DFT results

rhombohedral VTaC (R3m, no. 160) | DFT-PBEsol (remark: without LO-TO splitting) | highest-frequency Γ mode without LO–TO splitting: 706 1/cm
K2NiF4-type Rb2MgF4 (I4/mmm), +3% uniaxial strain along [100] | vdW-DF3-opt2 | lowest ω_opt(Γ) (< 0 if imaginary): 80.67 1/cm
orthorhombic AgNCO (Cmcm, no. 63), -1% biaxial strain parallel to (100) | HSE06+D3 (remark: doubtful: it relaxed to a cell whose proportions differ from the given one's by over 8%) | atomic volume: 16 Å3/atom
orthorhombic Co2Al2GaSi (Imma, no. 74) | DFT-PBEsol | longitudinal sound speed in the polycrystalline material: 6.364 km s⁻¹ | transverse elastic wave velocity in the polycrystal: 3.387 km s⁻¹ | Debye temperature (elastic): 474.3 K
MgZnO2 (Cm) | DFT-r2SCAN | volumetric mass density: 4.278 g/cm3 | mean nearest-neighbour (NN) spacing: 1.966 Å | lattice parameter a: 10.70 Å | length of lattice vector b: 3.234 Å | unit-cell edge length c: 5.551 Å | conventional-cell β: 100.4 degrees
orthorhombic Y2GeO5 (Cmc21, no. 36), +2% biaxial strain parallel to (001) | SCAN0 | theoretical lowest direct bandgap: 4.836 eV
GaAlBP3 (P3m1), +1.5% biaxial strain in the (0001) plane | AM05 | atomic volume: 18 Å3/atom
triclinic In2GaAlSbAs3 (P1, no. 1) | rev-vdW-DF2 | atomic volume: 28 Å3/atom
tetragonal Sr2GaNbO6 (I4/m, no. 87) | DD-RSH-CAM+SOC | theoretical lowest direct bandgap: 6.309 eV [measured: band gap 3.8 eV (powder, diffuse reflectance)]
rhombohedral Sc3C (R-3m, no. 166) | MACE-MPA-0 (machine-learned potential) | elastic stiffness coefficient c44: 18.20 GPa | Poisson's ratio (Voigt–Reuss–Hill average): 0.278
orthorhombic Hg2TiSe2S2 (Fmm2, no. 42) | DFT-PBEsol | shear modulus (VRH average): 10.59 GPa | Young's modulus (Voigt–Reuss–Hill average): 27.93 GPa | Poisson's ratio (Voigt–Reuss–Hill average): 0.318 | longitudinal sound speed in the polycrystalline material: 2.558 km s⁻¹ | transverse elastic wave velocity in the polycrystal: 1.321 km s⁻¹
tetragonal Au3In (I4/mmm, no. 139) | DFT-HSE06 | atomic volume: 18 Å3/atom [measured: Au3In (Pmmn): volume 17.98 Å³/atom (diffraction)]
orthorhombic GeGa2O4 (Ama2, no. 40), -2% biaxial strain parallel to (010) | DFT-r2SCAN | atomic volume: 14 Å3/atom
monoclinic Sr2Zn4AlInSi2 (C2, no. 5) | vdW-DF-C09 | density of states N(E) averaged over approximately EF ± 0.2 eV: 0.217 states/eV per atom
ε-Fe, -1.5% biaxial strain parallel to (11-20) | DFT-r2SCAN | lattice parameter a: 2.413 Å | unit-cell edge length c: 3.787 Å | volumetric mass density: 9.593 g/cm3 | mean nearest-neighbour (NN) spacing: 2.353 Å | minimum first-shell coordination distance d_min of Fe: 2.353 Å | d_max from Fe to its first coordination shell: 2.459 Å [measured: unstrained Fe (Im-3m): density 7870 kg/m³ (at STP)]
tetragonal LiY2AuO2Te2 (P-4m2, no. 115), under uniaxial strain of +1.6% in the [100] direction | evGW0@r²SCAN | theoretical lowest direct bandgap: 2.238 eV
rhombohedral Lu6SeS12 (R-3, no. 148) | DFT-HSE06 (remark: doubtful: it includes the strain energy of another functional's geometry) | formation energy per atom: -1.6 eV/atom
triclinic Pd3Pt5In4 (P-1, no. 2) | SCAN+rVV10 (remark: doubtful: it includes the strain energy of another functional's geometry) | formation energy per atom: -0.5 eV/atom
trigonal GeSi6C (P3m1, no. 156) | DFT-r2SCAN | density of states N(E) averaged over approximately EF ± 0.2 eV: 0.090 states/eV per atom
tetragonal Mn4Fe2GeSi (P-4m2, no. 115), external pressure of 8 GPa | PET-OMat-S (machine-learned potential) | atomic volume: 11 Å3/atom
rhombohedral VSe2 (R-3m, no. 166) | rVV10 | magnetic moment: 0.3 Bohr magnetons per atom
Mg2Ni3Si Laves phase | RPA@r²SCAN | formation energy per atom: -0.4 eV/atom
trigonal In3AlN3P (P3m1, no. 156) | DFT-HSE06 | density of states N(E) averaged over approximately EF ± 0.2 eV: 0.066 states/eV per atom
cubic Mn2FeSi (F-43m, no. 216), at the lattice parameters of Mn2FeGe | r²SCAN+rVV10 | magnetic moment: 2.0 Bohr magnetons per atom
B1 PbTe, under uniaxial strain of +0.75% in the [110] direction | DSH | theoretical Eg: 0.9 eV [measured: unstrained PbTe (Fm-3m): band gap 0.3 eV (approximate)]
orthorhombic Ge3SnS2Se2 (Cmmm, no. 65) | r²SCAN+SOC | atomic volume: 22 Å3/atom
Zn4InGaO7 (P63/mmc), -1.2% biaxial strain in the (11-20) plane | DFT-r2SCAN | atomic volume: 12 Å3/atom
Hf3ScTi4P4 (I4mm) | DFT-r2SCAN | lowest ω_opt(Γ) (< 0 if imaginary): 114.9 1/cm
ZrGa2-type TiAl2 | DFT-PBEsol | atomic volume: 16 Å3/atom [measured: volume 16.09 Å³/atom (diffraction)]
monoclinic ZrTaTi2Si4 (Pm, no. 6) | AM05 | density of states N(E) averaged over approximately EF ± 0.2 eV: 0.449 states/eV per atom
orthorhombic Ba2Mg2SeS3 (Pmm2, no. 25) | DFT-PBEsol | static dielectric constant κ: 14
monoclinic MgCd5S4Te2 (Cm, no. 8) | DD-RSH-CAM | theoretical Eg: 2.1 eV